Calculated properties

K2LiFe3F12 (C2/m) by r2SCAN -> net magnetic moment μ 0.3 μ_B/atom
MoVS4 (P-3m1), +0.5% uniaxial strain along [1-100] by LDA -> net magnetic moment μ 0.0 μ_B/atom
Na2Cr3GaO8 (C2/c) by PBE+U -> net magnetic moment μ 0.5 μ_B/atom
Mg3FeSi2O8 (Pmc21), +2.25% uniaxial strain along [010] by revPBE -> net magnetic moment μ 0.3 μ_B/atom
TiFeCoNi (P4mm) by WC -> net magnetic moment μ 0.8 μ_B/atom
V8Co2O15F5 (Amm2) by PBE+U -> net magnetic moment μ 0.5 μ_B/atom
ordered CeCl1.5Br1.5 (Pm), -3.6% uniaxial strain along [010] by PBE+D3 -> net magnetic moment μ 0.2 μ_B/atom
Fe2IrPd (P4/mmm), -1.6% biaxial strain in the (001) plane by r2SCAN -> net magnetic moment μ 0.0 μ_B/atom
NbFe6Si6 (P6/mmm), on the lattice of NbFe6Ge6 by vdW-DF-cx -> net magnetic moment μ 0.6 μ_B/atom
Nb6Fe8Ni8Si7 (Fm-3m) by PBE -> net magnetic moment μ 0.1 μ_B/atom
TiTaO4 (Cmmm) by PBEsol -> net magnetic moment μ 0.1 μ_B/atom
MoRhCo2 (P3m1) by PBE -> net magnetic moment μ 0.8 μ_B/atom
RhMn (Pm-3m) by SCAN -> net magnetic moment μ 2.1 μ_B/atom
CeRuPO (P4/nmm), at 10 GPa by LDA -> net magnetic moment μ 0.1 μ_B/atom [experimental value: CeRuPO (P4/nmm): net moment = 0.107 μB/atom (the saturation moment along c, smaller than in the basal plane, at 2 K, by magnetisation measurements, on a single crystal)]
Li2MgMnPd4 (R-3m), -2.4% biaxial strain in the (0001) plane by PBEsol -> net magnetic moment μ 0.6 μ_B/atom
CoZn (P-6m2) by optB86b-vdW -> net magnetic moment μ 0.6 μ_B/atom